{"formula": "lead oxide PbO", "sg": "Cmcm", "xc": "GGA-PBE", "calculated energy gap [eV]": 1.7, "measured": "PbO (P4/nmm): band gap = 1.94 eV (an indirect gap, at 300 K, by optical absorption, on a single crystal)"}
{"formula": "MnPS3", "sg": "C2/m", "xc": "r²SCAN", "E_form [eV per atom]": -0.7}
{"formula": "copper rhenium oxide CuReO4", "sg": "I-42m", "xc": "r²SCAN", "E_form [eV per atom]": -1.4}
{"formula": "BeHPO4·5H2O", "sg": "P1", "xc": "r2SCAN+rVV10", "volume [Å^3/atom]": 8}
{"formula": "cesium lanthanum selenide CsLaSe2", "sg": "R-3m", "xc": "r2SCAN+rVV10", "volume [Å^3/atom]": 36}
{"formula": "NaTl4O2I", "sg": "C2/c", "xc": "r2SCAN+rVV10", "calculated energy gap [eV]": 1.1}
{"formula": "Bi2NbO5Cl", "sg": "P4mm", "xc": "r2SCAN+rVV10", "calculated energy gap [eV]": 2.3}
{"formula": "magnesium nickel titanium oxide MgNiTi2O6", "sg": "R-3", "xc": "r2SCAN+U", "E_form [eV per atom]": -2.9}
{"formula": "ordered Hf0.75Zr0.25N", "sg": "P-6m2", "xc": "r²SCAN", "volume [Å^3/atom]": 12}
{"formula": "intermetallic La2IrPt", "sg": "P-3m1", "xc": "r²SCAN", "volume [Å^3/atom]": 26}
{"formula": "double perovskite La2NiPtO6", "xc": "GGA-PBE", "ρ [g/cc]": 8.18, "E_compound − E_competing phases [meV/atom]": 13, "E_coh per atom [eV per atom]": 5.81}
{"formula": "silver molybdenum fluoride AgMoF8", "sg": "P31c", "xc": "r2SCAN+U", "E_form [eV per atom]": -2.1}
{"formula": "lithium cobalt oxide LiCo3O5", "sg": "P-1", "xc": "r2SCAN+U", "volume [Å^3/atom]": 9}
{"formula": "K4Fe2O3", "sg": "Ama2", "xc": "r²SCAN", "E_form [eV per atom]": -1.2}
{"formula": "Sr3TaAs3O", "sg": "R3m", "xc": "GGA-PBE", "ρ [g/cc]": 5.42, "E_compound − E_competing phases [meV/atom]": 140, "E_coh per atom [eV per atom]": 4.46}
{"formula": "TcCl2F2", "sg": "I-42m", "xc": "r²SCAN", "ρ [g/cc]": 3.55, "E_coh per atom [eV per atom]": 3.78}
{"formula": "barium platinum arsenide BaPtAs2", "sg": "Cmcm", "xc": "r2SCAN+rVV10", "calculated energy gap [eV]": 0.0}
{"formula": "CsSb2", "sg": "C2/m", "xc": "HSEsol", "E_form [eV per atom]": -0.4}
{"formula": "BiSiSe3", "sg": "R-3", "xc": "r2SCAN+rVV10", "decomposition energy for Se(s) loss [eV per Se atom]": 0.80, "first-step mass loss due to Se release [%]": 50.0}
{"formula": "AlBS3", "sg": "Cc", "xc": "HSEsol", "E_form [eV per atom]": -0.8}
{"formula": "cesium plutonium oxide Cs4Pu3O12", "sg": "Immm", "xc": "the learned potential PET-OMATPES, at its own relaxed structure and not DFT's", "mean atomic volume of the MLFF-optimized structure [Å^3/atom]": 21.36, "E_f (MLIP energies, MLIP-relaxed geometries) [eV per atom]": -2.420, "ML-potential decomposition energy (negative if stable, all structures relaxed with the same potential) [meV/atom]": 37}
{"formula": "lanthanum yttrium carbide LaY2C6", "sg": "C2/m", "xc": "r²SCAN", "ρ [g/cc]": 4.80, "E_compound − E_competing phases [meV/atom]": 40, "E_coh per atom [eV per atom]": 6.77, "density of states at the Fermi level [per eV per atom]": 0.28}
{"formula": "CaZrTeO6", "sg": "P321", "xc": "r²SCAN", "E_form [eV per atom]": -2.5}
{"formula": "NaLa2RuO6", "sg": "P21/c", "xc": "GGA-PBE", "volume [Å^3/atom]": 14, "measured": "volume = 13.24 Å³/atom (diffraction)"}
{"formula": "molybdenum nickel boride MoNiB", "sg": "Pnma", "xc": "r²SCAN", "volume [Å^3/atom]": 10}
{"formula": "potassium zinc antimonide KZnSb", "sg": "P-6m2", "xc": "HSEsol", "calculated energy gap [eV]": 1.2}
{"formula": "gadolinium molybdenum oxide Gd5Mo2O12", "sg": "C2/m", "xc": "GGA-PBE", "E_form [eV per atom]": -3.0}
{"formula": "FeF3", "sg": "Pm-3m", "xc": "spin-polarised G₀W₀@r2SCAN", "lowest empty d level relative to the conduction band minimum (G0W0 on top of r²SCAN) [eV]": 0.00}
{"formula": "iron cobalt phosphide Fe2CoP", "sg": "I-4", "xc": "r²SCAN", "ρ [g/cc]": 7.48, "E_compound − E_competing phases [meV/atom]": 64, "E_coh per atom [eV per atom]": 4.64, "density of states at the Fermi level [per eV per atom]": 0.51}
{"formula": "AlICl6", "sg": "P21", "xc": "r2SCAN+rVV10", "ρ [g/cc]": 2.68, "E_compound − E_competing phases [meV/atom]": 9, "E_coh per atom [eV per atom]": 2.73, "measured": "AlICl6 (monoclinic): density = 2.64 g/cm³ (single crystal, X-ray density, single-crystal X-ray diffraction)"}
{"formula": "Sc3Ni4B4C3", "sg": "I4/mmm", "case": "no spin", "xc": "r2SCAN+rVV10", "ρ [g/cc]": 5.18, "E_coh per atom [eV per atom]": 6.36, "density of states at the Fermi level [per eV per atom]": 0.202}
{"formula": "Ni2Al2O5", "sg": "C2/m", "xc": "r2SCAN+U", "magnetization M [μB/atom]": 0.0}